DFT results

Ga₄AlP₅ (Imm2); revPBE+D3(BJ) (remark: doubtful); effective mass of electrons: 0.35 m_e
Au₉HgSn₂ (C2), biaxial ε∥ = +2%, (001) plane; r2SCAN; V/N: 19 Å³/atom
BiTiO₃ (Pm3̄m), at p = 8 GPa; r2SCAN; V/N: 12 Å³/atom
cubic SrVO₃, ferromagnetic order; LDA (VWN); near-Fermi-level density of states (DOS, window half-width ≈ 0.4 eV): 0.325 states/eV per atom
Co₂GeWO₇ (Cm); PBEsol; mass density: 5.922 g/cm3; mean NN distance: 1.830 angstrom; cell length a: 6.324 angstrom; lattice parameter b: 8.667 angstrom; unit-cell parameter c: 5.072 angstrom; lattice angle β of the conventional cell: 101.2 °
SnGe₇ (Cm), biaxial ε∥ = -2%, (001) plane; PBE; V/N: 25 Å³/atom
HgZn3Se2Te2 (P3m1), +3% biaxial strain in the (0001) plane; r2SCAN (remark: doubtful: the gap is so narrow that the bands may be crossed or inverted); calculated lowest direct bandgap: 0.128 eV
rutile tin dioxide, strained +2.25% in shear between [100] and [001]; r2SCAN+D3(BJ)-ATM (remark: without LO-TO splitting); highest-frequency Γ mode without LO–TO splitting: 770 1/cm; vs observed: unstrained SnO2 (rutile, P42/mnm): highest zone-centre phonon 782 cm⁻¹ (single crystal, B2g)
ZrMoN2 (P-3m1), P-3m1 order with 8% unlike pairs; LDA (remark: doubtful: it includes the strain energy of another functional's geometry); energy relative to the ordered P3m1 structure: 19.23 meV/atom
Zn₃GaAlO₆ (R3m), under uniaxial strain of +3% in the [0001] direction; SevenNet-0 (machine-learned potential); V/N: 11 Å³/atom
ScAlBN₃ (P3m1); rev-vdW-DF2; V/N: 10 Å³/atom
NbW₃Se₈ (Pm); LDA (remark: doubtful: it includes the strain energy of another functional's geometry); ΔEf: -0.6 eV per atom
palladium; PBE; mass density: 11.49 g/cm3; mean NN distance: 2.791 angstrom; cell length a: 3.947 angstrom; mean bond length between the Pd site and its 12 nearest neighbours: 2.791 angstrom; vs observed: density 12.02 g/cm³ (at STP), a = 3.891 Å
bismuth ferrite (R3c); PBE (remark: not the ground state); magnetic moment: 0.7 μB per atom; vs observed: BiFeO3 (perovskite): saturation moment per atom 0.01 μB (in a saturating field, 5 K, weak ferromagnetism of canted antiferromagnet, epitaxial film, SQUID magnetometry)
Li₄SrSe₂I₂ (P4/mmm), [110] axis strained by +2%, remaining dimensions unchanged; RPBE; effective mass of electrons: 0.55 m_e
LuGaAl₂O₆ (R3); SCAN (remark: doubtful: it includes the strain energy of another functional's geometry); ΔEf: -3.1 eV per atom
NbPt2Al3 (Pmc21); PET-OMat-S (machine-learned potential); ΔEf: -0.7 eV per atom
Sn₂GeSiO₈ (Cmm2), biaxial ε∥ = -1.2%, (010) plane; PBE; effective mass of electrons: 0.24 m_e
SnSi₆C₇ (R3m), +3% (0001) biaxial strain, out-of-plane dimension fixed; LDA; calculated lowest direct bandgap: 2.477 eV
Mo2SeTe3 (P-6m2), +0.5% biaxial strain in the (0001) plane; LDA; calculated lowest direct bandgap: 0.476 eV
TaTi3Si4 (Pmmm); PBEsol; ΔEf: -0.5 eV per atom
IrMoO₅ (Pmma), strained +3.6% in shear between [001] and [010]; r2SCAN; longest O bond length in the first coordination shell: 2.338 angstrom
moschelite (mercurous iodide); MACE-MPA-0+D3(BJ) (machine-learned potential); V/N: 36 Å³/atom; vs observed: volume 35.39 Å³/atom (diffraction)
Sc₂O₂Se (I4/mmm); MACE-MPA-0 (machine-learned potential); ΔEf: -3.0 eV per atom